Calculated properties

Compound  Space group  System  Method  Remark  Volume [A^3/atom]  experiment
Ca8Ni3Pt  Pm  -2.4% uniaxial strain along [001]  PET-MAD-S 1.6 (machine-learned potential)  -  29  -
trigonal Ga3B3As4P2  P3m1  -  r2SCAN meta-GGA  -  17  -
cubic NbCu3  Fm-3m  -  SCAN  -  13  -
monoclinic Ti4NbMo3Fe4  P2/m  at a pressure of 16 GPa  DFT (PBEsol)  -  13  -
tetragonal ScPb2TaO6  I4/m  -  DFT (PBEsol)  -  13  -
Pd2Pt2Ni7  C2/m  -  DFT (PBEsol)  -  12  -
tetragonal Mg3Pt4Al  I4/mmm  -  r2SCAN meta-GGA  -  15  -
V3TeSe5  Cm  -  rVV10  -  21  -
Ga3Al2As5  I-4m2  +1.5% uniaxial strain along [100]  GFN1-xTB (tight binding)  -  23  -
orthorhombic TaW5Mo  Fmm2  ε_biax = -3% in the (001) plane  DFT (PBEsol)  -  15  -
hexagonal FeCN2 (iron cyanamide)  P6_3/mmc  -  DFT (PBEsol)  not the ground state  10  volume 10.87 Å³/atom (293 K, diffraction)
monoclinic NbOBr2 (niobium oxydibromide)  C2/m  -  SCAN+rVV10  -  23  -